DFT results

Q: What does PW91 give for ordered W0.5Mo0.5Zn6 (space group R-3m, #166) (-3% (0001) biaxial strain)?
A: The net magnetic moment is 0.03 μB per atom.

Task: estimate the LDA (VWN) result for 1T-HfS2 (space group P-3m1, #164).
Answer: theoretical smallest direct gap 1.619 eV

Q: What does r²SCAN+D3(BJ)-ATM give for Zr3C2N (space group P6_322, #182) (remark: doubtful: it includes the strain energy of another functional's geometry)?
A: The formation energy is -1.22 eV per atom.

Task: estimate the revPBE+D3(BJ) result for hcp Ag (under biaxial strain of -3% in the (0001) plane, other dimensions fixed) (remark: doubtful).
Answer: density of states within about 0.2 eV of the Fermi level 0.278 states/eV per atom and energy relative to the unstrained cell 29.30 meV/atom

Q: What does PBE give for BiNa3O4 (space group I-42m, #121)?
A: The volume is 17.6 Å³ per atom.
In experiments on BiNa3O4 (P2/c), the volume is 13.08 Å³/atom (diffraction).

Q: What does PBE+D3(BJ) give for PtSO (space group R3m, #160)?
A: The lowest optical phonon at the zone centre (negative if imaginary) is 354.7 cm⁻¹ and the mean electronic relative permittivity is 9.631.

Q: What does r2SCAN give for Pb2Th3 (space group P4/mbm, #127)?
A: The density of states within about 0.2 eV of the Fermi level is 0.887 states/eV per atom.

Task: estimate the PBE result for Al2Ga2N3P (space group Cm, #8) (+1.2% axial strain in the [010] direction).
Answer: density of states within about 0.2 eV of the Fermi level 0.018 states/eV per atom, energy relative to the unstrained cell 1.155 meV/atom and uniaxial stress, positive in tension 2.426 GPa